Calculated properties

Formula; Symmetry; System; Method; Result; measured
BaO5SrY2; P1, no. 1; -; DFT-HSE06; "lattice constant a 12.21 Å; lattice constant b 4.241 Å; lattice constant c 7.026 Å; density 5.349 g/cm³; mean distance to the nearest neighbour 2.309 Å"; -
PbCdSe2; P3m1; at 8 GPa; DFT-HSE06; "lattice constant a 4.089 Å; lattice constant c 23.77 Å; density 6.914 g/cm³; mean distance to the nearest neighbour 2.648 Å; shortest distance from Cd to its first shell of neighbours 2.530 Å; longest distance from Cd to its first shell of neighbours 2.580 Å"; -
CoCuRu2W4; Amm2, no. 38; -; DFT-r2SCAN; "lattice constant a 2.749 Å; lattice constant b 5.396 Å; lattice constant c 15.24 Å; density 15.58 g/cm³; mean distance to the nearest neighbour 2.675 Å; shortest distance from Ru to its first shell of neighbours 2.683 Å"; -
Bi2In3P; P4/mmm, no. 123; -; DFT-r2SCAN; "lattice constant a 3.555 Å; lattice constant c 12.44 Å; density 8.380 g/cm³; mean distance to the nearest neighbour 3.159 Å"; -
Mo7Ti; Cmmm, no. 65; -; DFT-r2SCAN; "lattice constant a 3.153 Å; lattice constant b 4.499 Å; lattice constant c 17.74 Å; density 9.496 g/cm³; mean distance to the nearest neighbour 2.714 Å; shortest distance from Mo to its first shell of neighbours 2.703 Å"; -
C8O4Te2; Pnnm, no. 58; +1% biaxial strain parallel to (001); HSE06+D3; "lattice constant a 4.459 Å; lattice constant c 12.08 Å; density 2.860 g/cm³; mean distance to the nearest neighbour 1.379 Å; shortest distance from C to its first shell of neighbours 1.205 Å; longest distance from C to its first shell of neighbours 1.490 Å"; -
KNi2S2; I4/mmm; -; DFT-PBEsol; "lattice constant a 3.739 Å; lattice constant c 12.28 Å; density 4.267 g/cm³; mean distance to the nearest neighbour 2.427 Å"; a = 3.791, c = 12.829 Å (diffraction)
Ca2S6Sc3; C2/m, no. 12; -; DFT-r2SCAN; "lattice constant a 6.497 Å; lattice constant b 11.25 Å; lattice constant c 6.810 Å; density 2.867 g/cm³; mean distance to the nearest neighbour 2.639 Å; β of the conventional cell 108.5 °"; -
Rb2CoF6; Fm-3m; -; DFT-r2SCAN; "lattice constant a 8.485 Å; density 3.739 g/cm³; mean distance to the nearest neighbour 2.109 Å; shortest distance from Rb to its first shell of neighbours 3.012 Å; longest distance from Rb to its first shell of neighbours 3.012 Å"; a = 8.46 Å (diffraction)
A15 triniobium aluminide; -; under 4.5 GPa pressure; DFT-r2SCAN; "lattice constant a 5.140 Å; density 7.478 g/cm³; mean distance to the nearest neighbour 2.646 Å; shortest distance from Nb to its first shell of neighbours 2.570 Å; longest distance from Nb to its first shell of neighbours 3.147 Å; change in volume -2.564 %"; "Nb3Al (A15, Pm-3n) at ambient pressure: a = 5.186 Å (ceramic, sintered); Nb3Al (Pm-3n) at ambient pressure: density 7.272 g/cm³ (X-ray)"
C6H2Br2N2O; P212121; at 4 GPa; HSE06+D3; "lattice constant a 3.744 Å; lattice constant b 6.311 Å; lattice constant c 26.29 Å; density 2.972 g/cm³; mean distance to the nearest neighbour 1.332 Å; shortest distance from C to its first shell of neighbours 1.077 Å"; C6H2Br2N2O (P212121): a = 4.098, b = 6.553, c = 26.857 Å (200 K, diffraction, on the paper's own axes)
Zr10CrW; P-1; +0.8% biaxial strain in the (001) plane; DFT-r2SCAN; "lattice constant a 5.835 Å; lattice constant b 6.840 Å; lattice constant c 7.659 Å; density 7.316 g/cm³; mean distance to the nearest neighbour 2.843 Å; shortest distance from Zr to its first shell of neighbours 2.729 Å"; -